Computed values

Mg2SeTe (R-3m), +1% uniaxial strain along [1-100], other dimensions held
functional: PET-OMat-S (machine-learned potential)
lowest q = 0 optical phonon frequency ν_opt (minus sign if imaginary): 66.18 cm⁻¹

tetragonal CsF4Ga (P4/mmm, no. 123)
functional: PBEsol
electron band mass: 0.51 m_0

monoclinic CdSn3Sr2 (Cm, no. 8)
functional: rev-vdW-DF2
heat of formation: -0.47 eV per atom

tetragonal Pd2PtV (P4/mmm, no. 123)
functional: HISS
atomic volume: 14.8 Å^3/atom

monoclinic CaI6Mg2 (C2/m, no. 12)
functional: rVV10
lowest q = 0 optical phonon frequency ν_opt (minus sign if imaginary): 35.30 cm⁻¹

monoclinic Br6MgV2 (C2/m, no. 12)
functional: r2SCAN+D3(BJ)
remark: not the ground state
calculated density: 4.327 g/cc
⟨dNN⟩: 2.639 Å
a: 14.01 Å
b: 3.807 Å
c-axis length: 9.038 Å
β (conventional cell): 105.4 deg

orthorhombic Cd2In2S8Zn3 (F222, no. 22), biaxially strained by -1.2% in the (001) plane
functional: PET-OMat-S+D3(BJ) (machine-learned potential)
elastic strain energy: 1.394 meV atom⁻¹
average in-plane stress (tensile positive): -0.823 GPa

TiPt5P (P4/mmm), on the lattice of ScPt5P
functional: PBEsol
basal-plane ρe-ph at room temperature: 60.88 μΩ·cm
c-axis resistivity due to electron-phonon scattering at room temperature: 97.77 μΩ·cm
electron-phonon interaction constant lambda: 0.423
average distance an electron travels between collisions at room temperature: 3.261 nm

RuB (P63/mmc)
functional: HSE06
average DOS within approximately ±0.2 eV of the Fermi level: 0.512 states/eV per atom
Fermi velocity averaged over the Fermi surface: 5.485 10⁵ m/s

trigonal S4Se2Ti2Zr (P3m1, no. 156), biaxially strained by -0.5% in the (0001) plane
functional: HSE06+D3(BJ)
remark: doubtful
computed minimum direct band gap: 0.631 eV

orthorhombic AuV3 (Cmmm, no. 65)
functional: r²SCAN
computed VBM–CBM gap: 0.00 eV
lab value: AuV3 (A15, Pm-3n): band gap = 0 eV (a metal, no gap)

AgCuF6 (P312)
functional: AM05+U
remark: doubtful: the cell isn't fully relaxed
atomic volume: 12.0 Å^3/atom

rhombohedral thallium antimony ditelluride (TlSbTe2) (R3m, no. 160)
functional: HISS
atomic volume: 34.1 Å^3/atom
lab value: TlSbTe2 (R-3m): volume = 32.93 Å³/atom (diffraction)

hexagonal C2SiZr (P6_3mc, no. 186)
functional: r²SCAN
Debye temperature derived from elastic moduli: 475.9 K

cubic Co4Ge3SiV4 (P-43m, no. 215)
functional: PBEsol
computed minimum direct band gap: 0.957 eV

orthorhombic AgPdTi4 (Cmmm, no. 65)
functional: MACE-MPA-0 (machine-learned potential)
Voigt–Reuss–Hill shear modulus: 42.88 GPa
modulus of elasticity (Hill average): 116.2 GPa
Poisson's ratio (Voigt–Reuss–Hill average): 0.354
polycrystalline longitudinal elastic wave velocity vl: 5.296 km s⁻¹
speed of sound (shear waves, polycrystal): 2.515 km s⁻¹
Debye temperature derived from elastic moduli: 330.4 K